Simulation summary

DFT (PBE) predicts that intermetallic WPb2 (space group P6_222, no. 180) has a density of states within about 0.2 eV of the Fermi level of 0.619 states/eV per atom. rev-vdW-DF2 predicts that PtSeS (space group P3m1, no. 156) (+3% biaxial strain in the (0001) plane, other dimensions held) has a density of states within about 0.2 eV of the Fermi level of 0.177 states/eV per atom, an energy relative to the unstrained cell of 24.88 meV/atom and a mean in-plane stress, positive in tension of 6.497 GPa. DFT (PBEsol) predicts that AuC6 (gold carbide) (space group P6/mmm, no. 191) (at 3 GPa) has a density of states within about 0.2 eV of the Fermi level of 0.139 states/eV per atom. DFT (PBEsol) gives ZnCo2Ge (zinc cobalt germanide) (space group Fm-3m, no. 225) (on the lattice of FeCo2Ge) a density of states within about 0.2 eV of the Fermi level of 0.656 states/eV per atom, a mean Fermi velocity of 2.570 10⁵ m/s and a largest spin moment on one atom of 0.000 μB. r2SCAN+rVV10 gives MoReS4 (molybdenum rhenium sulfide) (space group P-6m2, no. 187) a density of states within about 0.2 eV of the Fermi level of 0.395 states/eV per atom, a spin polarisation near the Fermi level of 61.48 % and a largest spin moment on one atom of 0.779 μB. DFT (PBEsol) predicts that Zr4C3N (space group R-3m) (on the lattice of Ti4C3N) has a density of states within about 0.2 eV of the Fermi level of 0.164 states/eV per atom. WC gives L12 Fe3Ga (space group Pm-3m) (+1.5% uniaxial strain along [001]) a density of states within about 0.2 eV of the Fermi level of 0.541 states/eV per atom, a mean Fermi velocity of 2.626 10⁵ m/s, a spin polarisation near the Fermi level of -4.07 % and a largest spin moment on one atom of 2.334 μB. When unstrained Fe3Ga (Fm-3m) is measured, the ordered moment is 2.5 μB (for Fe). DFT (PBE) predicts that intermetallic PbSn (space group I-4m2, no. 119) (at 1 GPa) has a density of states within about 0.2 eV of the Fermi level of 0.566 states/eV per atom and a mean Fermi velocity of 11.76 10⁵ m/s. DFT (PBEsol) gives a 2D slab of MoSnSe4 (molybdenum tin selenide) a density of states within about 0.2 eV of the Fermi level of 0.550 states/eV per atom. DFT (PBE) predicts that WN (tungsten nitride) (space group P6_3mc, no. 186) has a density of states within about 0.2 eV of the Fermi level of 0.700 states/eV per atom, a mean Fermi velocity of 3.897 10⁵ m/s, a shear modulus (Hill average) of 71.12 GPa, a Young's modulus (Hill average) of 197.8 GPa, an elastic constant C11 of 352.9 GPa and an elastic constant C12 of 241.9 GPa. In experiments on WN (phase not stated), the Young's modulus is 390 GPa (single crystal). DFT (PBEsol) predicts that Sr2NiReO6 (strontium nickel rhenium oxide) (space group Fm-3m, no. 225) (remark: doubtful) has a density of states within about 0.2 eV of the Fermi level of 0.605 states/eV per atom and a largest spin moment on one atom of 1.539 μB. DFT-LDA predicts that Y2BiO2 (yttrium bismuth oxide) (space group I4/mmm, no. 139) (+0.75% biaxial strain in the (001) plane) (remark: doubtful) has a density of states within about 0.2 eV of the Fermi level of 0.122 states/eV per atom. DFT (PBEsol) predicts that a sheet of VZrS2Se2 has a density of states within about 0.2 eV of the Fermi level of 0.517 states/eV per atom, a spin polarisation near the Fermi level of 70.52 % and a largest spin moment on one atom of 1.023 μB. DFT-LDA gives ZrMoN2 (zirconium molybdenum nitride) (space group P4/mmm, no. 123) a density of states within about 0.2 eV of the Fermi level of 0.613 states/eV per atom and a mean Fermi velocity of 5.187 10⁵ m/s. r2SCAN+D3(BJ) gives β-PdBi2 a density of states within about 0.2 eV of the Fermi level of 0.413 states/eV per atom, a mean Fermi velocity of 8.671 10⁵ m/s and an energy relative to the C2/m structure of 41.63 meV/atom. SCAN predicts that intermetallic Ru5Pt3 (space group P-6m2, no. 187) (+2.4% biaxial strain in the (0001) plane) has a density of states within about 0.2 eV of the Fermi level of 1.118 states/eV per atom. r2SCAN meta-GGA predicts that intermetallic Ti3Ru2Al3 (space group Pmm2, no. 25) has a density of states within about 0.2 eV of the Fermi level of 0.606 states/eV per atom, a spin polarisation near the Fermi level of 2.20 % and a largest spin moment on one atom of 0.806 μB. DFT (PBE) gives NiAl (space group R-3m) (+4.5% biaxial strain in the (0001) plane) a density of states within about 0.2 eV of the Fermi level of 0.390 states/eV per atom, a mean Fermi velocity of 6.645 10⁵ m/s, an energy relative to the unstrained cell of 39.45 meV/atom and a mean in-plane stress, positive in tension of 9.698 GPa. DFT (PBE) gives Ti3PtSi4 (titanium platinum silicide) (space group Pm, no. 6) (+1.5% biaxial strain in the (001) plane) a density of states within about 0.2 eV of the Fermi level of 0.645 states/eV per atom, an energy relative to the unstrained cell of 3.730 meV/atom and a mean in-plane stress, positive in tension of 2.521 GPa. WC predicts that Co3Ti3Ge2Si (space group P-6, no. 174) (-0.75% biaxial strain in the (10-10) plane) has a density of states within about 0.2 eV of the Fermi level of 0.790 states/eV per atom. optB88-vdW gives 1T-TiSe2 (at 1.5 GPa) a density of states within about 0.2 eV of the Fermi level of 0.321 states/eV per atom and a mean Fermi velocity of 3.490 10⁵ m/s. r2SCAN meta-GGA predicts that Pd6Ge2Si (space group P-6, no. 174) (+1.5% biaxial strain in the (0001) plane) has a density of states within about 0.2 eV of the Fermi level of 0.207 states/eV per atom. DFT-LDA gives FePt2Ni (space group P4/mmm) (+1.5% shear strain between [100] and [001]) a density of states within about 0.2 eV of the Fermi level of 0.936 states/eV per atom, a mean Fermi velocity of 3.310 10⁵ m/s, a spin polarisation near the Fermi level of -52.49 %, a largest spin moment on one atom of 2.991 μB, an energy relative to the unstrained cell of 1.190 meV/atom and a shear stress of 2.034 GPa. r2SCAN+rVV10 predicts that Nb3IrSi4 (niobium iridium silicide) (space group Pm, no. 6) has a density of states within about 0.2 eV of the Fermi level of 0.488 states/eV per atom.